Simulation summary

Calculations on a neutral Ga-on-As antisite (site 3 of 3) in Ga6PAs5 (P-4m2) (24-atom cell) with HSE06 hybrid DFT (remark: doubtful) yield a calculated largest spacing between adjacent energy levels near the Fermi level of 0.996 eV.
Calculations on S substituting for O in a sheet of LaOAt (1 in 8) with HSE12 yield a calculated largest spacing between adjacent energy levels near the Fermi level of 4.484 eV and a calculated HOMO-LUMO gap of 4.484 eV.
Calculations on Ge at the As position in In3AlP3As (Pmm2) (1 of 4 replaced) with r2SCAN meta-GGA yield a calculated largest spacing between adjacent energy levels near the Fermi level of 0.941 eV and a calculated HOMO-LUMO gap of 0.000 eV.
Calculations on chalcopyrite silver gallium telluride with HSE06 hybrid DFT yield a calculated largest spacing between adjacent energy levels near the Fermi level of 1.187 eV and a calculated HOMO-LUMO gap of 1.187 eV. When AgGaTe2 (I-42d) is measured, the band gap is 1.36 eV.
Calculations on Se at the Sb position in Sr2SbBr (R-3m) (1 of 7 replaced) with r2SCAN meta-GGA yield a calculated largest spacing between adjacent energy levels near the Fermi level of 1.400 eV and a calculated HOMO-LUMO gap of 0.000 eV.
With vdW-DF, we obtain for As at the O position in layered lithium niobite (1 of 16 replaced) a calculated largest spacing between adjacent energy levels near the Fermi level of 1.163 eV and a calculated HOMO-LUMO gap of 0.000 eV.
Calculations on zinc aluminum selenide (P-42m) with HSE06 hybrid DFT yield a calculated largest spacing between adjacent energy levels near the Fermi level of 3.103 eV and a calculated HOMO-LUMO gap of 3.103 eV. As measured, ZnAl2Se4 (I-4) has a band gap of 3.52 eV (at 13 K, by optical spectroscopy, on a single crystal).
Calculations on silver vanadium oxide (P-1) with HSE06 hybrid DFT yield a calculated largest spacing between adjacent energy levels near the Fermi level of 2.194 eV and a calculated HOMO-LUMO gap of 2.194 eV. Experimentally, Ag2V4O11 (C2/m) has a band gap of 2.1 eV (nanostructure, UV-vis absorption).
Calculations on Pt substituting for Si in cubic CaSiO3 perovskite (Pm-3m) (1 in 8) with HSE06 hybrid DFT yield a calculated largest spacing between adjacent energy levels near the Fermi level of 4.116 eV and a calculated HOMO-LUMO gap of 4.116 eV.
Calculations on Zr substituting for Ac in AcIrH6 (R-3m) (1 in 4) with PBEsol0 yield a calculated largest spacing between adjacent energy levels near the Fermi level of 1.802 eV, a calculated HOMO-LUMO gap of 0.000 eV, a cell spin magnetic moment of 1 Bohr magnetons and a maximum local spin moment of 0.623 Bohr magnetons.
With HSE06 hybrid DFT, we obtain for Ir substituting for Co in Sr2CoTaO6 (Fm-3m) (1 in 4) (remark: doubtful: a hybrid seldom loses a moment, so this one has probably kept a false state from its start) a calculated largest spacing between adjacent energy levels near the Fermi level of 1.703 eV, a calculated HOMO-LUMO gap of 1.180 eV, a cell spin magnetic moment of 0.000 Bohr magnetons and a maximum local spin moment of 0.001 Bohr magnetons.
Calculations on neutral As on the Sb site (site 3 of 3) in InGa3AsSb3 (Pmm2) (32 atoms/cell) with HSE06 hybrid DFT yield a calculated largest spacing between adjacent energy levels near the Fermi level of 0.263 eV and a calculated HOMO-LUMO gap of 0.263 eV.